Simulation summary

crystal & symmetry & system & method & remark & result & expt. \\
\hline
stannite Cu2HgGeTe4 & I-42m & (100) surface, 9.2 Å film & r²SCAN & - & ⟨d_NN⟩ 2.643 Å; slab thickness between the outermost nuclei 9.612 Å; smallest interatomic separation 2.481 Å & - \\
chalcopyrite MgSiAs2 & I-42d & Y substituting for Mg, 1 in 16 & r²SCAN & - & lattice parameter a 5.955 Å; unit-cell edge length c 10.63 Å; avg. dopant–NN distance (4 neighbors) 2.771 Å; ΔV/V (per-atom volumes) 0.694 % & - \\
Ca6Ag5PdAl9 & No. 2 & pair arrangement: intermediate & GGA-PBEsol & doubtful & energy change ΔE on forming the pair from isolated defects -0.047 eV & - \\
K2AgCuF6 & No. 139 & neutral Cu(i) defect, supercell of 30 atoms & HSE & - & DOS within ~0.4 eV of E_F 0.244 states/eV per atom & - \\
K2TeI4 & No. 139 & - & PBEsol+D3 & - & mean atomic volume 41.7 Å³ per atom & - \\
SrTiO3 & P21/m & (010) surface, 7.7 Å film & WC & - & EA 1.07 eV & SrTiO3 (Pm-3m): electron affinity 3.9 eV \\
stannite Cu2HgGeS4 & I-42m & - & HSE12 & - & calculated E_g (direct) 1.449 eV & Cu2HgGeS4 (high-temperature orthorhombic, Pmn21): band gap 1.6 eV \\
Ti2IrAl3 & No. 194 & Ag(Ir) defect, substitution level 1/6 & HSE & - & substitution energy 2.33 eV & - \\
Y2Ni6B & Fm-3m & (111) surface, 13.4 Å film & GGA-PBEsol & - & surface energy per unit area 1.47 J/m2 & - \\
indium monobismuthide & No. 187 & Hg(In) defect, substitution level 1/18 & DFT-LDA & doubtful: it includes the strain energy of another functional's geometry & substitution energy 0.26 eV & - \\
WPt12 & No. 204 & neutral V(Pt) defect, 26-atom host supercell, W-rich regime & r²SCAN & - & formation energy 1.03 eV & - \\
Sn2Sb2Se5 & No. 164 & - & HSE & - & calculated largest E_g near the Fermi energy 0.365 eV; calculated energy gap between occupied and unoccupied states 0.365 eV & - \\
Au2SnSb2 & R-3m & (11-20) surface, 8.2 Å film & MS-B86bl & - & WF 4.34 eV & - \\
InGa3AsSb3 & No. 160 & - & HSE & - & DOS within ~0.4 eV of E_F 0.037 states/eV per atom & - \\
In3AlAs2Sb2 & No. 160 & Ga(In) defect (next to 1 As and 3 Sb), substitution level 1/12 & MS1 & doubtful: it includes the strain energy of another functional's geometry & substitution energy -0.21 eV & - \\
Ti6NbMoC4 & R3m & neutral Nb-on-Ti antisite (site 2 of 2), 24-atom cell & HSE & - & DOS within ~0.4 eV of E_F 0.491 states/eV per atom & - \\
Sr2PdAuIn4 & No. 38 & Pt(Pd) defect, substitution level 1/4 & PET-OMat-S (machine-learned potential) & - & substitution energy -0.25 eV & - \\
(11-20) BaAuO2 surface & No. 194 & 6.3 Å thick layer & r²SCAN & doubtful: a missing or small moment may come from starting with too little spin, or none & DOS within ~0.2 eV of E_F 1.720 states/eV per atom & - \\
Sc4TaP5 & No. 71 & - & vdW-DF2 & - & mean atomic volume 19.1 Å³ per atom & - \\
chalcopyrite copper aluminum sulfide & - & - & optPBE-vdW & - & calculated largest E_g near the Fermi energy 1.905 eV; calculated energy gap between occupied and unoccupied states 1.905 eV & band gap 3.46 eV \\
Sn7SiGe8 & No. 1 & neutral Si(Ge) defect (site 1 of 8), 32-atom simulation cell, with respect to the elemental phases & r²SCAN & - & formation energy 0.22 eV & - \\
tiemannite (mercuric selenide) & - & B(Hg) defect, x_B = 6.25% & DFT-LDA & - & calculated energy gap between occupied and unoccupied states 0.000 eV & - \\
V2Al3 & No. 213 & - & PET-OMat-S (machine-learned potential) & - & mean atomic volume 14.9 Å³ per atom & - \\
CaLa2CBi & P4/mmm & neutral C vacancy, 30-atom cell & r2SCAN+SOC & - & DOS within ~0.4 eV of E_F 0.650 states/eV per atom & - \\
KTeOF3 & No. 4 & - & GGA-PBEsol & doubtful & b lattice parameter 4.753 Å & - \\
LaYPd6 & No. 123 & neutral Y(Pd) defect (next to 8 Pd and 4 Y), supercell of 32 atoms & r²SCAN & - & DOS within ~0.4 eV of E_F 0.234 states/eV per atom & - \\
BiAs3Se6 & No. 11 & Sb(Se) defect (site 2 of 6), substitution level 1/24 & r²SCAN & - & lattice parameter a 11.71 Å; b lattice parameter 3.851 Å; unit-cell edge length c 12.66 Å; avg. dopant–NN distance (3 neighbors) 2.813 Å; ΔV/V (per-atom volumes) 1.261 % & - \\
(110) chalcopyrite CuBSe2 surface & - & 7.4 Å thick layer & HISS & - & calculated E_g (direct) 2.722 eV & - \\
Mn2Fe3Ni5 & No. 10 & neutral V(Fe) defect (next to 3 Fe, 1 Mn and 8 Ni), supercell of 30 atoms & SOGGA11 & doubtful & near-E_F spin polarization -9.29 %; cell spin magnetic moment 25.66 Bohr magnetons; largest single-site spin moment (m_max) 2.529 Bohr magnetons & - \\
Cd3Hg2S5 & No. 44 & - & GGA-PBEsol & doubtful: the gap is so narrow that the bands may be inverted & electron band mass 0.04 mₑ & - \\
MgYAlGe2 & No. 156 & - & r²SCAN & - & DOS within ~0.2 eV of E_F 0.127 states/eV per atom & - \\
MgY3Sc3Se8 & R-3m & neutral Se vacancy (5-fold site), 30-atom cell, from the pure elements & HSE & doubtful: it includes the strain energy of another functional's geometry & formation energy 4.38 eV & - \\